First-principles data

According to HSE06@PBE, a sheet of YCl<sub>3</sub> in C2/m (layer count 1) has an EA of 2.72 eV.
According to PBE, β-TaNO (001) in P2<sub>1</sub>/c (7.7 Å thick) has an EA of 4.93 eV.
According to LDA, Ge (100) in I4/mmm (10.3 Å slab, dangling bonds saturated with H) has an EA of 3.99 eV.
According to PBEsol, the (010) surface of SiGe in Imm2 (6.5 Å film, hydrogen-capped) has an EA of 3.86 eV.
At the PBEsol level, Zn<sub>5</sub>S<sub>2</sub>Se<sub>2</sub>Te (100) in Imm2 (6.0 Å thick) shows an EA of 3.76 eV.
At the PBE+D3(BJ) level, a sheet of BiSbSe<sub>3</sub> in R3m (layer count 1) (remark: doubtful) shows an EA of 4.95 eV.
According to HSE06@PBE, a sheet of orthorhombic GeSe (layer count 1) has an EA of 3.18 eV. Experimentally, GeSe (Pnma) has an electron affinity of 4.27 eV (ionisation energy less the band gap).
According to PBE+D3(BJ), a sheet of SnO in Pmn2<sub>1</sub> (2-layer-thick film) has an EA of 3.12 eV. As measured, SnO (P4/nmm) has an electron affinity of 3.8 eV (printed film about 4 nm thick, UPS).
According to r2SCAN, a (010) film of KO<sub>3</sub>Cl (approximately 8 Å thick) has an EA of 1.39 eV.
At the PBEsol+D3(BJ) level, the (11-20) surface of CdInAlO4 in R3m (8.4 Å film) shows an EA of 4.73 eV.
According to HSE06@PBE, MgHgZnS<sub>3</sub> (11-20) in P3m1 (6.0 Å thick) has an EA of 3.63 eV.
At the HSE06@PBE level, the (110) surface of zinc-blende CdS in F-43m (12.6 Å film) shows an EA of 4.37 eV. Experiment gives CdS (P63mc) an electron affinity of 4.5 eV.
According to HSE06@PBE, the (10-10) surface of In3AlGa2N6 in P31m (15.2 Å film) has an EA of 4.41 eV.
According to HSE06, zinc-blende InN (110) (10.6 Å thick) has an EA of 4.73 eV. Experiment gives InN (P63mc) an electron affinity of 5.8 eV (approximate value).
According to PBE, ZrO<sub>2</sub> (100) in Pca2<sub>1</sub> (10.6 Å thick) has an EA of 3.33 eV. Experiment gives ZrO2 (phase not stated) an electron affinity of 2.07 eV.
At the HSE06 level, HfTiO<sub>4</sub> (100) in P-42<sub>1</sub>m (9.5 Å thick) shows an EA of 4.01 eV.